PBEsol run on V2CoNiSi2 (P-4m2, #115), -0.5% biaxial strain in the (001) plane finished: lattice constant a = 3.798 Å, lattice constant c = 5.425 Å, density = 5.850 g/cm³, mean distance to the nearest neighbour = 2.316 Å, shortest distance from Co to its first shell of neighbours = 2.307 Å, longest distance from Co to its first shell of neighbours = 2.342 Å
HSE06+D3 run on S (P3221, #154), +1.5% biaxial strain in the (11-20) plane finished: lattice constant a = 8.104 Å, lattice constant c = 4.391 Å, density = 1.940 g/cm³, mean distance to the nearest neighbour = 2.048 Å, shortest distance from S to its first shell of neighbours = 2.046 Å, longest distance from S to its first shell of neighbours = 2.051 Å; vs lab value: unstrained S (S8 molecular solid, Fddd): density 2.07 g/cm³ (298 K)
r²SCAN run on ZrVN2 (P3m1, #156), +1% biaxial strain in the (0001) plane finished: lattice constant a = 3.161 Å, lattice constant c = 14.61 Å, density = 6.709 g/cm³, mean distance to the nearest neighbour = 2.169 Å, shortest distance from Zr to its first shell of neighbours = 2.223 Å, longest distance from Zr to its first shell of neighbours = 2.272 Å
r²SCAN run on Ta4RuFe3 (P4/mmm, #123) finished: lattice constant a = 4.370 Å, lattice constant c = 6.193 Å, density = 13.93 g/cm³, mean distance to the nearest neighbour = 2.670 Å
PBEsol run on Fe5Co6Ga (Cmmm, #65) finished: lattice constant a = 3.973 Å, lattice constant b = 11.94 Å, lattice constant c = 5.606 Å, density = 8.775 g/cm³, mean distance to the nearest neighbour = 2.413 Å, shortest distance from Fe to its first shell of neighbours = 2.401 Å
HSE06 run on Ga3Al3P4N2 (P3m1, #156), -1.2% biaxial strain in the (11-20) plane finished: lattice constant a = 3.584 Å, lattice constant c = 17.78 Å, density = 3.674 g/cm³, mean distance to the nearest neighbour = 2.133 Å, shortest distance from P to its first shell of neighbours = 2.259 Å, longest distance from P to its first shell of neighbours = 2.334 Å
r²SCAN run on In7NAs3Sb3 (R3m, #160) finished: lattice constant a = 4.350 Å, lattice constant c = 75.24 Å, density = 5.688 g/cm³, mean distance to the nearest neighbour = 2.595 Å
r²SCAN run on Ta4SnC2Se (P-6m2, #187) finished: lattice constant a = 3.344 Å, lattice constant c = 12.64 Å, density = 12.83 g/cm³, mean distance to the nearest neighbour = 2.364 Å, shortest distance from C to its first shell of neighbours = 2.197 Å, longest distance from C to its first shell of neighbours = 2.206 Å
HSE06 run on Ba2Sr2Se3Te (Pmmm), -1% biaxial strain in the (001) plane finished: lattice constant a = 4.613 Å, lattice constant b = 6.486 Å, lattice constant c = 9.409 Å, density = 4.804 g/cm³, mean distance to the nearest neighbour = 3.230 Å, shortest distance from Ba to its first shell of neighbours = 3.209 Å
r²SCAN run on In5N4P (R3m, #160), +1% uniaxial strain along [11-20] finished: lattice constant a = 3.635 Å, lattice constant c = 45.40 Å, density = 6.294 g/cm³, mean distance to the nearest neighbour = 2.199 Å, shortest distance from N to its first shell of neighbours = 2.148 Å, longest distance from N to its first shell of neighbours = 2.216 Å
r²SCAN run on Mg4IrCu3 (P4/mmm, #123) finished: lattice constant a = 4.418 Å, lattice constant c = 6.161 Å, density = 6.628 g/cm³, mean distance to the nearest neighbour = 2.687 Å
r2SCAN+D3(BJ) run on C18H8N4O2 (C2/m, #12), at 2 GPa finished: lattice constant a = 10.08 Å, lattice constant b = 15.73 Å, lattice constant c = 3.535 Å, density = 1.852 g/cm³, mean distance to the nearest neighbour = 1.200 Å, shortest distance from H to its first shell of neighbours = 1.081 Å; vs lab value: C18H8N4O2 (C2/m): a = 10.591, b = 16.035, c = 3.802 Å (296 K, X-ray diffraction, on the paper's own axes)